First-principles data

With r²SCAN, we obtain for Mg3Te2Se in Immm (remark: without LO-TO splitting) an ω_max(Γ) of 228 cm^-1.
Calculations on Mg1 O1 in R3m with r²SCAN (remark: without LO-TO splitting) yield an ω_max(Γ) of 660 cm^-1. In experiments on Mg1 O1 (rocksalt, Fm-3m), the highest zone-centre phonon is 396.5 cm⁻¹ (single crystal, 295 K, infrared reflectance).
Calculations on Sr2CdO3 in Imm2 with r²SCAN (remark: without LO-TO splitting) yield an ω_max(Γ) of 486 cm^-1.
With PBEsol, we obtain for CaLa2ZrO6 in R3 (remark: without LO-TO splitting) an ω_max(Γ) of 641 cm^-1.
Calculations on In3S2 in R-3m with r²SCAN (remark: without LO-TO splitting) yield an ω_max(Γ) of 241 cm^-1.
Calculations on As2 Ga2 Nb1 Ti1 in P4mm with PBEsol (remark: without LO-TO splitting) yield an ω_max(Γ) of 277 cm^-1.
Calculations on ZnHgTe2 in P3m1 (-1.5% biaxial strain in the (11-20) plane) with PBEsol (remark: without LO-TO splitting) yield an ω_max(Γ) of 187 cm^-1.
With PBEsol, we obtain for Al1 Ni2 Pd1 in P4/mmm (remark: without LO-TO splitting) an ω_max(Γ) of 310 cm^-1.
Calculations on MoPt2-type VNi2 (ε_biax = +0.8% in the (010) plane) with MEAM (force field) (remark: doubtful: it relaxed to a cell whose proportions differ from the given one's by over 8%; without LO-TO splitting) yield an ω_max(Γ) of 380 cm^-1.
Calculations on YZrCu2Ga2 in P-6m2 with PET-MAD-S 1.6 (machine-learned potential) (remark: without LO-TO splitting) yield an ω_max(Γ) of 227 cm^-1.
Calculations on Al2 Ga3 N2 Sb3 in I-4m2 with PBEsol (remark: without LO-TO splitting) yield an ω_max(Γ) of 473 cm^-1.
Calculations on Cu3 Ni3 Sn2 in Fmmm (ε_biax = +1.5% in the (100) plane) with PET-OMat-S (machine-learned potential) (remark: without LO-TO splitting) yield an ω_max(Γ) of 244 cm^-1.
With HSE06, we obtain for antiperovskite Gd3AlC (remark: without LO-TO splitting) an ω_max(Γ) of 262 cm^-1.
Calculations on Bi1 Nb1 O4 in Cmc21 with PBEsol (remark: without LO-TO splitting) yield an ω_max(Γ) of 857 cm^-1. In experiments on Bi1 Nb1 O4 (Pnna), the highest zone-centre phonon is 894 cm⁻¹ (powder, Raman scattering at room temperature).
Calculations on orthorhombic AgAlO2 (ε_biax = -3.6% in the (001) plane) with PBEsol (remark: without LO-TO splitting) yield an ω_max(Γ) of 848 cm^-1. As measured, unstrained AgAlO2 (3-layer polytype, R-3m) has a highest zone-centre phonon of 711 cm⁻¹ (powder, Raman).
With optB88-vdW, we obtain for Pb1 Si1 Sn2 in I-42d (+2% uniaxial strain parallel to [110]) (remark: without LO-TO splitting) an ω_max(Γ) of 288 cm^-1.
Calculations on Zr3S2Se4 in R3 with PET-OMat-S+D3(BJ) (machine-learned potential) (remark: without LO-TO splitting) yield an ω_max(Γ) of 310 cm^-1.
With HSE06, we obtain for rutile VO2 (+1.5% equibiaxial strain in (110), other strain components zero) (remark: doubtful: the result may have an error that comes from the set-up or the analysis; without LO-TO splitting) an ω_max(Γ) of 766 cm^-1. When unstrained VO2 (low-temperature phase, P21/c) is measured, the highest zone-centre phonon is 710 cm⁻¹ (infrared-active, E perpendicular to a_m, infrared spectroscopy).
Calculations on Br4 K1 Pd1 Rb1 in Pmmm with PBEsol (remark: without LO-TO splitting) yield an ω_max(Γ) of 257 cm^-1.
With MACE-MPA-0 (machine-learned potential), we obtain for Ga1 In1 Mg3 O6 in R3m (remark: without LO-TO splitting) an ω_max(Γ) of 607 cm^-1.
With PBEsol, we obtain for Li1 Nb1 Rh1 Tl1 in F-43m (remark: without LO-TO splitting) an ω_max(Γ) of 396 cm^-1.
Calculations on Ca1 In2 O1 S3 in Cm with PBEsol (remark: without LO-TO splitting) yield an ω_max(Γ) of 457 cm^-1.
With PET-OMAD-S (machine-learned potential), we obtain for ordered Sn0.5Ge0.5Pb2 in P3m1 (remark: without LO-TO splitting) an ω_max(Γ) of 223 cm^-1.
Calculations on In2Si2S3O3 in P1 (+1% uniaxial strain along [001]) with HSE06 (remark: without LO-TO splitting) yield an ω_max(Γ) of 883 cm^-1.
Calculations on Cd2 Mg1 O3 in P-3m1 (ε_biax = -0.75% in the (0001) plane) with PBEsol (remark: without LO-TO splitting) yield an ω_max(Γ) of 503 cm^-1.
Calculations on Cl2 H1 K1 in I4/mcm (in the unit cell of KHBr2) with r²SCAN+D3(BJ) (remark: without LO-TO splitting) yield an ω_max(Γ) of 851 cm^-1.
With PBEsol, we obtain for Ga1 Si1 Ti1 in Cmcm (ε_biax = +1.2% in the (001) plane) (remark: without LO-TO splitting) an ω_max(Γ) of 398 cm^-1.
Calculations on Cu2 Y1 Zr1 in Amm2 with PBEsol (remark: without LO-TO splitting) yield an ω_max(Γ) of 203 cm^-1.
With SevenNet-l3i5 (machine-learned potential), we obtain for C3 Lu4 in I-43d (remark: without LO-TO splitting) an ω_max(Γ) of 536 cm^-1.
With rVV10, we obtain for As1 Cl4 Sb3 Te4 in Cm (ε_biax = -1% in the (001) plane) (remark: without LO-TO splitting) an ω_max(Γ) of 198 cm^-1.
Calculations on NaCl-type MgTe with PBEsol (remark: without LO-TO splitting) yield an ω_max(Γ) of 156 cm^-1. Measurements on MgTe (phase not stated) find a zone-centre TO phonon of 235 cm⁻¹ (300 K, Raman spectroscopy).
Calculations on 2Ha-TaSe2 ([1-100], [0001] shear strain component = +3.38%) with rVV10 (remark: without LO-TO splitting) yield an ω_max(Γ) of 250 cm^-1.